Crystal & Symmetry & Case & Method & Remark & Result & experimental value \\
\hline
Ba$_{2}$LuWO$_{6}$ & Fm-3m & - & GGA-PBEsol & - & V/N 14.2 Å3/atom & - \\
Ti$_{2}$MoAlC$_{2}$ & P6$_{3}$mc & neutral aluminum-on-titanium antisite defect (3-fold site), 48-site supercell, all Δμ = 0 relative to the elemental phases & N12 & doubtful: it includes the strain energy of another functional's geometry & E$_{form}$ 1.80 eV & - \\
V$_{2}$NiPt$_{3}$Si$_{6}$ & Fmm2 & - & r²SCAN & - & DOS near E$_{F}$ (about ±0.4 eV) 0.474 states/eV per atom; spin polarization near E$_{F}$ 62.38 %; largest on-site spin moment 0.956 Bohr magnetons & - \\
SrPO$_{3}$F & P2$_{1}$/c & hydrogen atom occupying a fluorine lattice site, site fraction 1/4 & HSE & - & substitutional energy 3.73 eV & - \\
Co$_{6}$BSi$_{2}$ & P-62m & - & OFR2 & - & DOS near E$_{F}$ (about ±0.4 eV) 0.945 states/eV per atom; spin polarization near E$_{F}$ -51.50 %; largest on-site spin moment 1.075 Bohr magnetons & - \\
Sc$_{4}$PdGa$_{3}$(110) slab & P4/mmm & film thickness 7.0 Å & GGA-PBEsol & - & vacuum work function 3.93 eV & - \\
BaTiNiAs$_{2}$(100) slab & I-4m2 & film thickness 12.0 Å & MS1 & - & largest on-site spin moment 0.725 Bohr magnetons & - \\
ZrTiAs(100) slab & I4/mmm & film thickness 7.5 Å & HSE & doubtful: it includes the strain energy of another functional's geometry & γ$_{surf}$ 2.08 J/m^2 & - \\
Cu$_{2}$AlS$_{3}$ & Cm & - & GGA-PBEsol & - & DOS near E$_{F}$ (about ±0.4 eV) 0.508 states/eV per atom & - \\
CaCu$_{3}$SiGe$_{3}$O$_{12}$ & R-3 & - & LDA & doubtful: it includes the strain energy of another functional's geometry & formation energy per atom -1.96 eV per atom & - \\
1T-ZrTe$_{2}$ & - & - & rev-vdW-DF2 & doubtful & DOS near E$_{F}$ (about ±0.4 eV) 0.306 states/eV per atom & - \\
Ta4Pt4Si3Ge & Cm & - & SOGGA & - & DOS near E$_{F}$ (about ±0.4 eV) 0.315 states/eV per atom; energy of mixing ΔE$_{mix}$ (reference states: TaPtGe and TaPtSi, both in space group P21/m) 5.120 meV per atom & - \\
ordered InTe$_{0.5}$S$_{0.5}$ & Cm & - & r²SCAN+D3(BJ) & - & VRH shear modulus G 13.95 GPa; E$_{VRH}$ 35.54 GPa; isotropic Poisson ratio (VRH) 0.274 & - \\
CaOCl & C2/m & - & MACE-MPA-0+D3(BJ) (machine-learned potential) & - & VRH shear modulus G 20.35 GPa; E$_{VRH}$ 51.78 GPa; isotropic Poisson ratio (VRH) 0.273 & - \\
TiNbWAl$_{5}$ & P4/mmm & germanium atom occupying an aluminum lattice site (next to 6 Al, 2 Nb, 2 Ti and 2 W), site fraction 1/20 & PET-OMat-S (machine-learned potential) & - & substitutional energy 0.39 eV & - \\
RbC(010) slab & Pnma & film thickness 7.0 Å & HSE & - & conduction band minimum below the vacuum level 0.82 eV & - \\
Sc2Zr3C4 & C2/m & Ta substituting for Zr (6-fold site), 1 in 9 & r²SCAN & - & DOS near E$_{F}$ (about ±0.4 eV) 0.322 states/eV per atom & - \\
RbAu$_{2}$PSe$_{4}$ & I222 & - & HISS & - & calculated bandgap 2.53 eV & - \\
Sr2IrAuIn4 & Amm2 & (010) surface, 4.5 Å film & LDA & doubtful: it includes the strain energy of another functional's geometry & γ$_{surf}$ 1.12 J/m^2 & - \\
Ba$_{4}$SrCa$_{2}$ & R-3m & tantalum atom occupying a calcium lattice site, 25% Ta doping & GGA-PBEsol & - & DOS near E$_{F}$ (about ±0.4 eV) 1.560 states/eV per atom & - \\
CaAu$_{2}$Al & R-3m & - & GGA-PBEsol & - & DOS near E$_{F}$ (about ±0.4 eV) 0.447 states/eV per atom & - \\
RuPt(110) slab & P4/nmm & film thickness 5.7 Å & r²SCAN & - & average nearest-neighbor distance ⟨d$_{NN}$⟩ 2.602 Å; distance between the top and bottom atomic planes of the slab 3.784 Å; shortest interatomic distance d$_{min}$ 2.520 Å & - \\
ordered Mg$_{0.5}$Zn$_{1.5}$Pt$_{3}$Si & R3m & - & GGA-PBEsol & - & V/N 15.4 Å3/atom & - \\
ordered Mg$_{0.4}$Hg$_{0.2}$Zn$_{0.4}$Te & Imm2 & neutral tellurium vacancy (next to 2 Hg and 2 Zn), 30-site supercell, all Δμ = 0 relative to the elemental phases & HSE & - & E$_{form}$ 1.87 eV & - \\
SnTiNb$_{2}$S$_{8}$ & - & neutral sulfur vacancy (site 7 of 8) in a sheet, 36-site supercell & GGA-PBEsol & doubtful & vacuum work function 5.34 eV & - \\
SnZnTe$_{2}$ & - & neutral tellurium vacancy (next to 3 Zn) in a sheet, 36-site supercell & GGA-PBEsol & doubtful & valence band maximum below the vacuum level 4.78 eV & - \\
Ti$_{3}$NbC$_{2}$N$_{2}$ & R3m & - & GGA-PBEsol & without LO-TO splitting & highest optical phonon frequency at Γ 692 cm-1 & - \\
AlN & P4$_{2}$/mnm & - & PET-MAD-S 1.6 (machine-learned potential) & - & bulk modulus K 184 GPa & AlN (wurtzite, P63mc): bulk modulus = 208 GPa (powder, high-pressure XRD) \\
Ag$_{2}$ZnIn$_{2}$S$_{5}$ & Cm & - & PET-OMAD-S (machine-learned potential) & - & V/N 22.8 Å3/atom & - \\
Y$_{3}$IrO$_{7}$ & Cmcm & - & GGA-PBEsol & - & V/N 12.5 Å3/atom & - \\
Ag3AsSe4 & P-43m & Cl substituting for Se, 1 in 16 & r²SCAN & - & DOS near E$_{F}$ (about ±0.4 eV) 0.350 states/eV per atom & - \\
ordered Cd$_{0.4}$Zn$_{0.6}$S$_{0.2}$Se$_{0.8}$(100) slab & C2 & film thickness 9.1 Å & HISS & - & calculated direct band gap 2.331 eV & - \\